Calculated properties

* trigonal W2Mo5CrN8 (P3m1, No. 156), P_{N} (site 2 of 8), x_P = 12.5%: r²SCAN a 2.856 Å, c lattice constant 23.24 Å, average distance from the dopant site to its 6 nearest neighbors 2.380 Å, per-atom volume change ΔV/V0 4.848 %
* Fe2O3 (R-3c), Ni substituting for Fe, 1 in 16: r²SCAN a 4.994 Å, c lattice constant 13.65 Å, average distance from the dopant site to its 6 nearest neighbors 2.063 Å, per-atom volume change ΔV/V0 13.72 %
* rhombohedral Pd3Zn2Al2 (R-3m, No. 166): r²SCAN a 4.234 Å, c lattice constant 20.57 Å, D_calc 7.862 g/cc, mean NN distance 2.541 Å, minimum interatomic distance 2.499 Å
* trigonal Fe2Si (P-3m1, No. 164), Cd_{Si}, 1 of 12 replaced: PBEsol a 3.911 Å, c lattice constant 4.810 Å, average distance from the dopant site to its 8 nearest neighbors 2.517 Å, per-atom volume change ΔV/V0 2.163 %
* Sr2P2O7 (C2/m), Sn substituting for P, 25% Sn: r²SCAN a 7.212 Å, lattice parameter b 9.770 Å, c lattice constant 4.920 Å, average distance from the dopant site to its 4 nearest neighbors 1.952 Å, per-atom volume change ΔV/V0 5.340 %
* monoclinic Ga2In3P2Sb3 (Cm, No. 8): r²SCAN a 7.484 Å, lattice parameter b 4.339 Å, c lattice constant 17.88 Å, D_calc 5.261 g/cc, mean NN distance 2.549 Å, mean In–neighbor distance (4 nearest neighbors) 2.704 Å
* BaCu2Al, slab cut parallel to the (10-10) plane, around 7 Å in thickness, indices relative to the ordered structure's axes: PBEsol a 4.279 Å, lattice parameter b 11.21 Å, mean NN distance 2.606 Å, vertical height h between the lowest and highest atoms 6.176 Å
* Mo2FeB2 (P4/mbm), Ga substituting for B, 1 in 12: r²SCAN a 5.828 Å, c lattice constant 3.178 Å, ⟨dNN⟩ at the dopant site 2.082 Å, per-atom volume change ΔV/V0 3.317 %
* LaCu2InGe (P4/nmm): r²SCAN a 4.293 Å, c lattice constant 10.62 Å, D_calc 7.697 g/cc, mean NN distance 2.638 Å, minimum interatomic distance 2.388 Å
* triclinic Ti5Co2 (P-1, No. 2), Sc_{Ti} (12-fold site), 1 of 20 replaced: r²SCAN a 5.705 Å, lattice parameter b 5.596 Å, c lattice constant 7.323 Å, average distance from the dopant site to its 12 nearest neighbors 2.810 Å, per-atom volume change ΔV/V0 -0.157 %
* hexagonal Mn3Al10 (P63/mmc, No. 194), Si_{Al} (13-fold site), 1 of 20 replaced: r²SCAN a 7.491 Å, c lattice constant 7.816 Å, average distance from the dopant site to its 13 nearest neighbors 2.806 Å, per-atom volume change ΔV/V0 -0.503 %
* tetragonal Sr2Pd4P3 (I-4m2, No. 119), Cl_{P} (4-fold site), 1 of 15 replaced: r²SCAN a 4.230 Å, c lattice constant 19.35 Å, average distance from the dopant site to its 4 nearest neighbors 2.563 Å, per-atom volume change ΔV/V0 1.018 %
* tetragonal Sc2CoAl4Ge2 (I4/mmm, No. 139), Si_{Ge}, 1 of 8 replaced: r²SCAN a 4.009 Å, c lattice constant 18.76 Å, average distance from the dopant site to its 9 nearest neighbors 2.772 Å, per-atom volume change ΔV/V0 -0.271 %
* FeSb2Se4 (P-1): PBEsol (remark: not the ground state) a 3.866 Å, lattice parameter b 6.579 Å, c lattice constant 13.58 Å
* trigonal BaSrPd2Ga2 (P-3m1, No. 164): r²SCAN a 4.396 Å, c lattice constant 9.234 Å
* monoclinic Ta2AgCuAl2 (Pm, No. 6), W_{Ta} (next to 2 Ag, 7 Al, 3 Cu and 4 Ta), 1 of 12 replaced: r²SCAN a 5.030 Å, lattice parameter b 8.201 Å, c lattice constant 5.092 Å, average distance from the dopant site to its 16 nearest neighbors 2.982 Å, per-atom volume change ΔV/V0 -0.550 %
* Co3Cu, slab cut parallel to the (11-20) plane, ~7 Å thick ({110} of the parent cubic lattice): PBEsol a 4.260 Å, lattice parameter b 8.239 Å, mean NN distance 2.358 Å, vertical height h between the lowest and highest atoms 6.136 Å
* tetragonal SrYSb (I4/mmm, No. 139): r²SCAN a 4.834 Å, c lattice constant 17.25 Å, D_calc 4.916 g/cc, mean NN distance 3.316 Å, minimum interatomic distance 3.258 Å
* chalcopyrite AgAlTe2, Ru_{Al}, 1 of 10 replaced: r²SCAN a 6.351 Å, c lattice constant 12.12 Å, average distance from the dopant site to its 4 nearest neighbors 2.569 Å, per-atom volume change ΔV/V0 -0.532 %
* orthorhombic BaCu2Te2 (Pnma, No. 62): PBEsol a 9.944 Å, lattice parameter b 4.395 Å, c lattice constant 11.34 Å, D_calc 6.964 g/cc, mean NN distance 2.751 Å, mean Te–neighbor distance (4 nearest neighbors) 2.636 Å [observed: a = 10.124, b = 4.458, c = 11.464 Å (powder X-ray diffraction, on the paper's own axes)]
* triclinic In3Ga5Se4S4 (P1, No. 1): rVV10 a 3.853 Å, lattice parameter b 6.699 Å, c lattice constant 16.50 Å
* CaYPt4Sn2 (P-6m2): r²SCAN a 4.533 Å, c lattice constant 9.134 Å, D_calc 11.72 g/cc, mean NN distance 2.796 Å, minimum interatomic distance 2.700 Å
* rhombohedral YSc2N (R-3m, No. 166): PBEsol a 3.238 Å, c lattice constant 25.14 Å
* monoclinic In5As2Sb3 (Cm, No. 8): r²SCAN a 14.96 Å, lattice parameter b 4.516 Å, c lattice constant 11.04 Å, D_calc 5.579 g/cc, mean NN distance 2.706 Å, angle between the a and c axes of the conventional cell 119.6 °